Computed values

[DFT (LDA)] cubic Ca₃AlO (Pm3̄m), uniaxially strained by +1% along [110] (remark: doubtful: the k-mesh, or the interpolation on it, may be too coarse; without LO-TO splitting): highest optical phonon frequency at Γ = 319 1/cm
[AM05] D03 Mn₃Si, uniaxially strained by -1.2% along [001]: V/N = 11 Å³/atom; vs expt.: unstrained Mn3Si (Fm-3m): volume = 11.67 Å³/atom (diffraction)